## ordered W0.5Mo0.5Se2 in P-6m2, biaxially strained by +0.8% in the (0001) plane
DFT-LDA results
theoretical minimum direct energy gap: 1.214 eV
experimental value: unstrained W0.5Mo0.5Se2 (alloy, P63/mmc): smallest direct gap 1.6 eV (80 K, reflectance)

## HfSi2O6 in C2, keeping the GeSi2O6 lattice
hybrid DFT (HSE06) results
theoretical minimum direct energy gap: 7.016 eV

## LAO in Imma
GW (G0W0 from PBEsol) results
theoretical minimum direct energy gap: 5.460 eV
experimental value: LaAlO3 (R-3c): band gap 5.6 eV (single crystal, optical measurement)

## orthorhombic germanium monosulfide in Pnma, uniaxial [001] strain of -1%
HSE06@PBE results
theoretical minimum direct energy gap: 1.752 eV
experimental value: unstrained GeS (Pnma): smallest direct gap 1.6 eV (single crystal, room-temperature absorption)

## CdSnO2 (cadmium tin oxide) in P4/nmm, at 1 GPa
r2SCAN+D3(BJ) results
theoretical minimum direct energy gap: 1.314 eV

## half-Heusler TaFeSb
MS2 results
theoretical minimum direct energy gap: 1.579 eV

## ordered Sn0.125Si0.875C in P3m1, biaxially strained by +0.8% in the (0001) plane
HSE06@PBE results
theoretical minimum direct energy gap: 3.674 eV

## rock-salt lead telluride, biaxially strained by +1% in the (001) plane
PBE0 results
theoretical minimum direct energy gap: 1.752 eV
experimental value: unstrained PbTe (rocksalt, Fm-3m): smallest direct gap 0.32 eV (300 K, direct)

## ordered GaSe0.5S0.5 in P-6m2
GW (G0W0 from PBE) results
theoretical minimum direct energy gap: 2.014 eV

## CuAlAsCl in R3m, biaxially strained by -1.2% in the (0001) plane
DFT (r2SCAN) results
theoretical minimum direct energy gap: 1.485 eV

## tetragonal BTO
GW (G0W0 from PBE) results
theoretical minimum direct energy gap: 3.737 eV
experimental value: smallest direct gap 3.05 eV (tetragonal, single crystal, 298 K, from k^2 extrapolation, optical absorption edge)

## ordered Rb0.75Na0.25MgF3 in Im-3m, biaxially strained by +2.25% in the (111) plane
HSE06@PBE results
theoretical minimum direct energy gap: 8.631 eV

## silica in Fd-3m, biaxially strained by +0.5% in the (111) plane
PBE0@PBE results
theoretical minimum direct energy gap: 7.925 eV
experimental value: unstrained SiO2 (P42/mnm): optical gap 8.75 eV (single crystal, 290 K, optical absorption threshold)

## ordered Mg0.25Zn0.75O in P3m1, biaxially strained by -1% in the (0001) plane
HSE06@PBE results
theoretical minimum direct energy gap: 2.995 eV
experimental value: Mg0.25Zn0.75O (alloy, P63mc): band gap 3.83 eV (film, optical absorption)

## half-Heusler TiPtGe in F-43m
r2SCANh results
theoretical minimum direct energy gap: 2.498 eV

## BiSb3Se6, free-standing 2D crystal, under an in-plane biaxial strain of +0.75%
WC results
theoretical minimum direct energy gap: 0.886 eV

## SnGeO3 in Amm2
GW (G0W0 from PBEsol) results
theoretical minimum direct energy gap: 4.225 eV

## cubic perovskite calcium zirconate, at 1.5 GPa
DFT (PBE) results
theoretical minimum direct energy gap: 3.655 eV

## pyrochlore Bi2Sn2O7 in Fd-3m, +4.5% biaxial strain in the (001) plane
HSE06@PBE results
theoretical minimum direct energy gap: 3.727 eV

## ordered SrZr0.5Hf0.5O3 in Fm-3m
DFT (PBE) results
theoretical minimum direct energy gap: 3.497 eV

## Ge2ZrHfO6 in Pmm2
hybrid DFT (HSE06) results
theoretical minimum direct energy gap: 2.973 eV

## KScSn2O6 (potassium scandium tin oxide) in P4/mmm
DFT (PBE) results
theoretical minimum direct energy gap: 2.281 eV

## titanium dioxide in P3_221
LAK results
theoretical minimum direct energy gap: 4.072 eV
experimental value: TiO2 (anatase, I41/amd): smallest direct gap 3.98 eV (experiment quoted from earlier work)

## tungsten disulfide in P6_3/mmc, biaxially strained by +1% in the (0001) plane
DFT-LDA results
theoretical minimum direct energy gap: 1.677 eV
experimental value: unstrained WS2 (P63/mmc): smallest direct gap 2.0 eV (300 K, A exciton transition energy, exciton binding not added)